{"compound": "ordered TiPtNiIn0.5Al0.5", "space_group": "P-4m2, #115", "system": "uniaxially strained by +1% along [001]", "method": "SevenNet-0 (machine-learned potential)", "remark": "without LO-TO splitting", "maximum zone-center phonon frequency (no LO-TO splitting) [cm-1]": 286}
{"compound": "cesium gold selenide CsAuSe3", "space_group": "C2/c, #15", "system": "+1.2% shear deformation between [001] and [010]", "method": "PBEsol", "mean NN distance [Å]": 2.639, "smallest first-neighbour distance of cesium [Å]": 3.503, "first-shell Cs bond distance (max.) [Å]": 3.819}
{"compound": "C2CaN2Se2", "space_group": "C2/c, #15", "system": "+3.6% axial strain along [010] at fixed cross-section", "method": "HSE06", "lowest ω_opt(Γ) (< 0 if imaginary) [cm-1]": 43.26}
{"compound": "KGaSe2", "space_group": "I4/mcm", "method": "PET-MAD-S 1.6 (machine-learned potential)", "lowest ω_opt(Γ) (< 0 if imaginary) [cm-1]": 80.44}
{"compound": "ordered Hf0.25Zr0.75Ga", "space_group": "Cm, #8", "method": "HSEsol", "density of electronic states g(E) within roughly 0.2 eV on either side of the Fermi level [states/eV per atom]": 0.458}
{"compound": "I2OSr2", "space_group": "Ibam, #72", "system": "biaxially strained by +1% in the (100) plane", "method": "HSE06", "computed minimum direct band gap [eV]": 4.413}
{"compound": "B2Ba2O6Sr", "space_group": "R-3m, #166", "method": "HSE06", "computed E_g [eV]": 5.22}
{"compound": "wurtzite zinc telluride", "system": "uniaxially strained by +4.5% along [0001]", "method": "PBEsol on HSE06 bands with spin–orbit coupling", "directionally averaged electron mobility at 300 K [cm²/(V s)]": 1054, "electron mobility parallel to the applied stress at 300 K [cm²/(V s)]": 1227, "mean transverse electron mobility (⊥ to the loading axis, 300 K) [cm²/(V s)]": 967.9, "direction-averaged hole drift mobility at 300 K [cm²/(V s)]": 202.5, "hole mobility along the stress direction at 300 K [cm²/(V s)]": 80.40, "average hole mobility perpendicular to the stress at 300 K [cm²/(V s)]": 263.5, "experiment": "unstrained ZnTe (F-43m): electron mobility = 340 cm²/(V s) (298 K); unstrained ZnTe (zinc blende, F-43m): hole mobility = 100 cm²/(V s) (approximate)"}